Calculated properties

compound & symmetry & case & functional & remark & result & expt. \\
\hline
CrLi$_2$O$_4$ & Cmcm, No. 63 & neutral Li monovacancy (6-fold site), 28-atom supercell, referenced to the pure elements & r²SCAN+rVV10 & doubtful: it includes the strain energy of another functional's geometry & formation enthalpy 6.09 eV & - \\
SnPbSeTe & R3m, No. 160 & (11$\bar{2}$0) surface, 8.7 Å thick film & DFT-PBEsol & - & theoretical band-gap energy 0.71 eV & - \\
B1 TaC & - & (001) surface, 9.0 Å thick film & WC & - & E$_{vac}$ − E$_F$ 3.63 eV & work function 4.3 eV ((001) face, experiment quoted from Aizawa) \\
L10 PdNi & - & - & DFT-PBE & without LO-TO splitting & ω$_{max}$(Γ) 237 cm-1 & - \\
fcc Ti & - & neutral B in an interstitial position, 27 atoms/cell & DFT-r2SCAN & - & largest atomic shift in the host crystal 0.122 Å & - \\
monoclinic AlGaO3 & C2/m & - & DFT-PBEsol & - & volume 10.1 Å³/atom & - \\
cubic ZnSe & - & - & revPBE & doubtful: it includes the strain energy of another functional's geometry & formation energy per atom -0.62 eV per atom & formation enthalpy -168 kJ/mol (cubic) \\
Mo$_3$SeS$_5$ & - & two-dimensional (2D) nanosheet & r²SCAN+rVV10 & doubtful: it includes the strain energy of another functional's geometry & E$_{mix}$ (reference: MoSe$_2$ and MoS$_2$ sheets of the same type) 0.165 meV/atom & - \\
Li2Au3Sn & C2/m & - & DFT-PBE & - & a 9.719 Å; cell parameter along the b axis 4.184 Å; cell length c 5.725 Å; density ρ 11.22 g/cm^3; mean nearest-neighbour (NN) spacing 2.803 Å; conventional unit cell angle β 113.1 deg & - \\
Al$_2$Ga$_5$Sb$_7$ & Imm2, No. 44 & - & DFT-r2SCAN & - & a 4.350 Å; cell parameter along the b axis 30.41 Å; cell length c 6.141 Å & - \\
SrSnP & P4/nmm & (100) surface, 8.6 Å film & DFT-PBEsol & - & E$_{vac}$ − E$_F$ 3.42 eV & - \\
Ge3SSeTe & No. 156 & (11-20) surface, 7.9 Å thick film & DFT-PBEsol & - & surface energy per unit area 0.29 J m⁻² & - \\
trigonal NbLiO$_3$ & - & (11$\bar{2}$0) surface, 10.4 Å thick film & DFT-PBE & - & electron affinity χ 3.52 eV & NbLiO3 (R3c): electron affinity 1.5 eV \\
AlTh$_2$ & I4/mcm, No. 140 & - & DFT-r2SCAN & - & a 7.758 Å; cell length c 5.626 Å; density ρ 9.634 g/cm^3; mean nearest-neighbour (NN) spacing 3.099 Å; shortest interatomic distance d$_{min}$ 2.813 Å & a = 7.62, c = 5.86 Å (tetragonal, X-ray diffraction), density 9.67 g/cm³ (given as specific gravity) \\
PtK$_2$Cl$_4$ & P4/mmm, No. 123 & neutral K monovacancy, 28 atoms/cell & DFT-r2SCAN & - & average outward movement of the atoms coordinating the defect site 0.060 Å; largest atomic shift in the host crystal 0.152 Å & - \\
Sc2Bi2As3I3 & C2/m & - & PBE+D3(BJ) & - & volume 29.0 Å³/atom & - \\
In$_3$Mg & Pm$\bar{3}$m, No. 221 & (111) surface, 5.4 Å thick film & DFT-PBE & - & surface energy per unit area 0.40 J m⁻² & - \\
jacutingaite (HgPt$_2$Se$_3$) & - & Sb-on-Hg substitution, doped with 25% antimony & DFT-PBE & - & a 7.545 Å; cell length c 5.475 Å; doped-site bond distance d$_{avg}$, averaged over the 6 nearest neighbours 3.020 Å; ΔV$_{atom}$/V$_{atom}$ 0.914 % & - \\
AlRh$_3$ & P6$_3$/mmc, No. 194 & - & DFT (LDA) & - & average DOS within approximately ±0.2 eV of the Fermi level 0.840 states/eV per atom & - \\
GeTe & - & (11$\bar{2}$0)-oriented slab, around 8 angstroms thick, outermost germanium swapped out for lead & DFT-HSE06 & - & electron affinity χ 3.48 eV & - \\
AlGaMnCr$_3$ & P4mm, No. 99 & - & DFT-PBEsol & - & volume 12.0 Å³/atom & - \\
BaPd2As2 & P2/m & - & DFT-PBEsol & - & a 4.342 Å; cell parameter along the b axis 4.342 Å; cell length c 5.606 Å & - \\
CrSi & P2$_1$3, No. 198 & (001) surface, 4.5 Å thick film & DFT-PBEsol & doubtful & E$_{vac}$ − E$_F$ 4.66 eV & CrSi (P213): work function 3.47 eV (298 K) \\
ordered In$_{0.75}$Ga$_{0.25}$Sb$_{0.25}$P$_{0.75}$ & Amm2, No. 38 & - & MACE-MPA-0 (machine-learned potential) & - & compression modulus 62 GPa & - \\